{"compound": "Li3Bi (lithium bismuthide)", "space_group": "P63/mmc", "method": "DFT (PBE)", "computed smallest direct gap [eV]": 0.923}
{"compound": "TiZrS4", "space_group": "P-3m1", "method": "PBE+D3(BJ)", "remark": "doubtful: the gap is so narrow that the bands may be crossed or inverted", "computed smallest direct gap [eV]": 0.261}
{"compound": "GeSi3O8", "space_group": "C2/m", "method": "DFT (PBE)", "computed smallest direct gap [eV]": 3.732}
{"compound": "rock-salt AgBr", "space_group": "Fm-3m", "method": "PBE0", "computed smallest direct gap [eV]": 4.284, "expt.": "AgBr (phase not stated): smallest direct gap 4.44 eV (4.2 K, exciton peak plus binding energy, optical absorption)"}
{"compound": "Rb2LiBiCl6", "space_group": "P4/mmm", "method": "DFT (PBEsol)", "computed smallest direct gap [eV]": 1.501}
{"compound": "2H-WTe2", "space_group": "P63/mmc", "method": "rVV10", "computed smallest direct gap [eV]": 0.907}
{"compound": "PtS2 (platinum(IV) sulfide)", "space_group": "P-3m1", "method": "rev-vdW-DF2", "computed smallest direct gap [eV]": 0.700}
{"compound": "HfC", "space_group": "R3m", "method": "r2SCAN meta-GGA", "computed smallest direct gap [eV]": 0.954}
{"compound": "ScIn2GaO6", "space_group": "R3", "system": "+0.75% biaxial strain in the (0001) plane", "method": "DFT (PBE)", "computed smallest direct gap [eV]": 2.526}
{"compound": "Pb2HfSnO6", "space_group": "I4mm", "system": "at 4 GPa", "method": "DFT (PBEsol)", "computed smallest direct gap [eV]": 2.613}
{"compound": "SnSSe", "space_group": "P3m1", "method": "PBE+D3(BJ)", "computed smallest direct gap [eV]": 0.753}
{"compound": "LiO4Br", "system": "2D slab", "method": "DFT (PBE)", "computed smallest direct gap [eV]": 3.293}
{"compound": "BaS2 (barium disulfide)", "space_group": "I4/mmm", "method": "PBE+D3", "computed smallest direct gap [eV]": 1.573}
{"compound": "Sr2SnTiO6", "space_group": "Fm-3m", "system": "at 15 GPa", "method": "DFT (PBEsol)", "computed smallest direct gap [eV]": 3.473}
{"compound": "ScInCd2Al2O8", "space_group": "Pm", "system": "at 12 GPa", "method": "optB88-vdW", "computed smallest direct gap [eV]": 1.387}
{"compound": "Cu2InAlO4", "space_group": "P-3m1", "method": "HSEsol", "computed smallest direct gap [eV]": 3.074}
{"compound": "MoTe2 (molybdenum ditelluride)", "system": "2D slab", "method": "HSE06 hybrid DFT", "computed smallest direct gap [eV]": 1.571}
{"compound": "α-aluminium hydride", "method": "WC", "computed smallest direct gap [eV]": 2.166, "expt.": "optical gap 3.72 eV (powder, UV-vis diffuse reflectance absorption edge)"}
{"compound": "GaSe", "system": "sheet", "method": "HSE06 hybrid DFT", "computed smallest direct gap [eV]": 2.918}
{"compound": "KH2PO3S", "space_group": "Cm", "system": "+1% biaxial strain in the (010) plane", "method": "PBE0@PBE", "computed smallest direct gap [eV]": 6.771}
{"compound": "Al4P3As", "space_group": "I-42m", "system": "+1% biaxial strain in the (001) plane", "method": "GW (G0W0@PBE)", "computed smallest direct gap [eV]": 2.137}
{"compound": "Pb2SSe", "space_group": "R-3m", "method": "B3LYP", "computed smallest direct gap [eV]": 1.473, "expt.": "PbS0.5Se0.5 (alloy, Fm-3m): band gap 0.33 eV (300 K)"}
{"compound": "InScO3", "space_group": "P63/mmc", "system": "on the lattice of InGaO3", "method": "GW (G0W0@PBE)", "computed smallest direct gap [eV]": 4.083}
{"compound": "WMo3Se3S3Te2", "space_group": "Pm", "system": "+3% biaxial strain in the (001) plane", "method": "LAK", "computed smallest direct gap [eV]": 0.397}